{"compound": "Rh₅Cu₄", "space_group": "I4/mmm, #139", "method": "MACE-MPA-0 (machine-learned potential)", "volume [Å³/atom]": 13.3}
{"compound": "NbMoCo", "space_group": "P2/m", "method": "DFT (PBEsol)", "volume [Å³/atom]": 14.3}
{"compound": "CsNa2Sb", "space_group": "Fm-3m", "method": "DFT (PBEsol)", "volume [Å³/atom]": 31.9}
{"compound": "Ge3SnS3Te", "space_group": "Amm2", "method": "PET-OMAD-S (machine-learned potential)", "volume [Å³/atom]": 22.6}
{"compound": "SrCaCr₂O₈", "space_group": "I4̄m2, #119", "method": "PET-OMAD-S (machine-learned potential)", "volume [Å³/atom]": 14.4}
{"compound": "Sr₂GaO₃Br", "space_group": "P4/nmm, #129", "system": "at 9 GPa", "method": "DFT (PBEsol)", "volume [Å³/atom]": 14.7}
{"compound": "NbW₄Co₅", "space_group": "P4/mmm, #123", "method": "BLYP", "volume [Å³/atom]": 14.0}
{"compound": "NiHgF₆", "space_group": "R3̄, #148", "method": "SevenNet-l3i5+D3(BJ) (machine-learned potential)", "volume [Å³/atom]": 13.0}
{"compound": "CsRbK2Pt2Te4", "space_group": "C2", "system": "+0.5% biaxial strain in the (010) plane", "method": "PET-OMat-S (machine-learned potential)", "volume [Å³/atom]": 36.4}
{"compound": "CaLaSe₂", "space_group": "P4/mmm, #123", "system": "(001) biaxial strain, ε = +0.75%", "method": "r2SCAN+SOC", "volume [Å³/atom]": 27.8}
{"compound": "titanium monosulfide", "space_group": "P6̄m2, #187", "measured": "TiS (R-3m): volume 14.86 Å³/atom (diffraction)", "method": "HSE06 hybrid DFT", "volume [Å³/atom]": 14.4}
{"compound": "ZrNbInC", "space_group": "P3̄m1, #164", "method": "MACE-MPA-0 (machine-learned potential)", "volume [Å³/atom]": 17.3}
{"compound": "BaFeS₂O₈", "space_group": "P3̄m1, #164", "method": "r2SCAN meta-GGA", "volume [Å³/atom]": 14.4}
{"compound": "NbCoCu₄", "space_group": "F4̄3m, #216", "system": "(001) biaxial strain, ε = +3%", "method": "r2SCAN+rVV10", "volume [Å³/atom]": 12.6}
{"compound": "CrFe5Al2", "space_group": "I4/mmm", "system": "+1.2% uniaxial strain along [001]", "method": "PET-OMat-S (machine-learned potential)", "volume [Å³/atom]": 11.4}
{"compound": "CuNiSbS3", "space_group": "P212121", "system": "+1% biaxial strain in the (001) plane", "method": "SevenNet-l3i5+D3(BJ) (machine-learned potential)", "remark": "doubtful: it relaxed to a cell whose proportions differ from the given one's by over 8%", "volume [Å³/atom]": 17.8}
{"compound": "W₅Ta", "space_group": "P4/mmm, #123", "system": "(001) biaxial strain, ε = -1%", "method": "r2SCAN meta-GGA", "volume [Å³/atom]": 16.1}
{"compound": "chalcopyrite CuBSe₂", "method": "r2SCAN meta-GGA", "volume [Å³/atom]": 16.9}
{"compound": "Sr₂ScTaO₆", "space_group": "P4/mmm, #123", "system": "uniaxially strained by +1% along [001]", "method": "PET-MAD-S 1.6 (machine-learned potential)", "volume [Å³/atom]": 13.4}
{"compound": "LaAgSeSO₈", "space_group": "P3m1, #156", "system": "(0001) biaxial strain, ε = -1.2%", "method": "r2SCAN meta-GGA", "volume [Å³/atom]": 15.6}
{"compound": "C₃H₉ClSi", "space_group": "P2₁/m, #11", "measured": "volume 11.72 Å³/atom (157 K, diffraction)", "method": "SevenNet-0+D3(BJ) (machine-learned potential)", "volume [Å³/atom]": 10.3}
{"compound": "Sc₆TiV₃Ag₂", "space_group": "I4mm, #107", "method": "MACE-MPA-0 (machine-learned potential)", "remark": "not the ground state", "volume [Å³/atom]": 19.8}
{"compound": "CaInF₆", "space_group": "Fm3̄m, #225", "system": "(001) biaxial strain, ε = -1.5%", "method": "DFT (PBEsol)", "volume [Å³/atom]": 19.4}
{"compound": "VTeS", "space_group": "P2/m, #10", "system": "collinear AFM, moments changing sign from one (010) plane to the next", "method": "HSE06+D3(BJ)", "volume [Å³/atom]": 19.9}